yttrium niobate (YNbO₄) [P2/c]
functional: r2SCAN meta-GGA
bulk modulus: 162 GPa

Ba₂TeO₅ [C2/c]
functional: SevenNet-0 (machine-learned potential)
bulk modulus: 78 GPa

potassium thioantimonite (K₃SbS₃) [R3c]
functional: PET-OMAD-S (machine-learned potential)
bulk modulus: 16 GPa

Sc₂O₂Te [I4/mmm]
functional: RPBE
bulk modulus: 83 GPa

ordered Sn₀.₂₅Si₀.₇₅ [P-4m2]
functional: vdW-DF-cx
bulk modulus: 71 GPa

AuCu3-type In₃Sc [Pm-3m]
functional: r²SCAN+SOC
bulk modulus: 64 GPa

GaIn₂P₃ [Imm2]
functional: DFT-LDA
bulk modulus: 76 GPa

Hg₄STe₂Se [Pmm2]
functional: Stillinger-Weber (force field)
bulk modulus: 49 GPa

cubic Laves phase Ir₂Th
functional: MACE-MPA-0 (machine-learned potential)
bulk modulus: 211 GPa

TiMg₂SiO₆ [R3]
functional: DFT (PBE)
bulk modulus: 175 GPa

ZrBa₂GeO₆ [Amm2]
functional: r²SCAN+rVV10
bulk modulus: 130 GPa

VBiBa₂O₆ [Pm]
functional: MACE-MPA-0 (machine-learned potential)
bulk modulus: 56 GPa

Be4SeTe3 [P-4m2]
functional: DFT (PBEsol)
bulk modulus: 64 GPa

AlGaSc₂O₆ [R3]
functional: MACE-MPA-0 (machine-learned potential)
bulk modulus: 175 GPa

VTi₄CN₄ [Immm]
functional: GFN1-xTB (tight binding)
bulk modulus: 249 GPa

Al₅Ni₂ [P6₃/mmc]
functional: SevenNet-l3i5 (machine-learned potential)
bulk modulus: 114 GPa

Hg2SSe [P-4m2], on the lattice of Cd2SSe
functional: DFT (PBEsol)
bulk modulus: 64 GPa

MnKAs [P4/nmm]
functional: DFT (PBEsol)
bulk modulus: 23 GPa

MoReO₆ [P4mm]
functional: SevenNet-0 (machine-learned potential)
bulk modulus: 151 GPa

ZnRhY₂ [P4/mmm]
functional: WC
bulk modulus: 89 GPa

NaMgSb [P4/nmm], on the lattice of NaMgBi
functional: PET-MAD-S 1.6 (machine-learned potential)
bulk modulus: 23 GPa

MnCr₂As₃ [P-3m1]
functional: SevenNet-0 (machine-learned potential)
bulk modulus: 67 GPa

BAlSb₂ [R3m]
functional: DFT (PBE)
bulk modulus: 62 GPa

Mg2Sn2SiO8 [C2/m]
functional: MACE-MPA-0 (machine-learned potential)
bulk modulus: 105 GPa

HgMgSeTe [P3m1]
functional: DFT (PBE)
bulk modulus: 37 GPa

LiMgH2 [P4/mmm]
functional: MACE-MPA-0 (machine-learned potential)
bulk modulus: 33 GPa

simple cubic Bi [Pm-3m]
functional: DFT (PBEsol)
bulk modulus: 54 GPa
experiment: Bi (R-3m): bulk modulus 34.2 GPa (at 4.2 K, from ultrasonic wave velocities, on a single crystal)

AgYGe [P-62m]
functional: r2SCAN meta-GGA
bulk modulus: 91 GPa

ordered Mg₀.₇₅Hg₀.₂₅ [Pm-3m], lattice fixed to that of Mg₃In
functional: DFT (PBE)
bulk modulus: 32 GPa

AlIn₃P₃Sb [Amm2]
functional: r2SCAN meta-GGA
bulk modulus: 64 GPa

zinc-blende AlAs [F-43m]
functional: DFT (PBEsol)
bulk modulus: 72 GPa
experiment: bulk modulus 74 GPa (zincblende)

TiSiC₂ [P3m1]
functional: MACE-MPA-0+D3(BJ) (machine-learned potential)
bulk modulus: 182 GPa